DFT results

Ba2BiNbO6 [R-3] by MN15 => computed minimum vertical band gap 4.935 eV; vs lab value: Ba2BiNbO6 (double perovskite, R-3): smallest direct gap 3.24 eV (film, UV-vis transmission and reflection)
Rh2Ni2AsP [P4mm] by DFT-PBEsol (remark: without LO-TO splitting) => highest Γ-point phonon frequency 443 cm⁻¹
Ba2Sr2Ag4Sb3As [Cm] by DFT-r2SCAN => mixing enthalpy with respect to P-3m1 BaSrAg2Sb2 and P-3m1 BaSrAg2As2 8.763 meV atom⁻¹
RbCsBr2F2 [I4mm, no. 107] by optPBE-vdW => bulk modulus 20 GPa
ScLiK2I3Br3 [Cm, no. 8] by DFT-PBEsol => volume 32 Å³ per atom
TbNaO2 [I4_1/amd, no. 141], -1% biaxial strain in the (001) plane by DFT-PBEsol => unit-cell edge length a 4.557 Å, c 10.40 Å, D_calc 6.576 g/cm3, average distance from each atom to its closest neighbor 2.292 Å, shortest bond length from Na to its first coordination sphere 2.300 Å, first-shell Na bond distance (max.) 2.300 Å; vs lab value: unstrained TbNaO2 (α-LiFeO2 type, I41/amd): a = 4.631, c = 10.374 Å
Al6NP5 [P3m1, no. 156] by DFT-PBEsol (remark: doubtful) => low-frequency dielectric constant 14
SrAuSn3 [I4mm] by DFT-r2SCAN (remark: doubtful) => c-axis unscreened plasma energy 2.075 eV
Zr3Mo3N4 [R32] by PET-OMAD-S (machine-learned potential) => volume 12 Å³ per atom
CuAuCs2Se2 [C2/m, no. 12] by DFT-PBEsol => bulk modulus 16 GPa
B8 BaO by r2SCAN-L => computed minimum vertical band gap 2.659 eV; vs lab value: BaO (NaCl type, Fm-3m): smallest direct gap 3.98 eV (single crystal, 2 K, direct gap at X point)
HgLi2SiTe4 [I-42m, no. 121] by DFT-PBEsol => bulk modulus 30 GPa
Ga4PN2Sb [R3m, no. 160] by DFT-r2SCAN => enthalpy of formation -0.2 eV per atom
GaYLa2 [P4/mmm, no. 123], on the lattice of La2YSn by DFT-HSE06 => computed band gap Eg 0.0 eV
MnRuAs4 [P2/m] by DFT-r2SCAN => DOS near EF (about ±0.2 eV) 0.284 states/eV per atom, spin polarization near EF -59.76 %, maximum site-projected spin moment 2.709 μB
SnSi6C [Cm, no. 8] by DFT-PBEsol => volume 18 Å³ per atom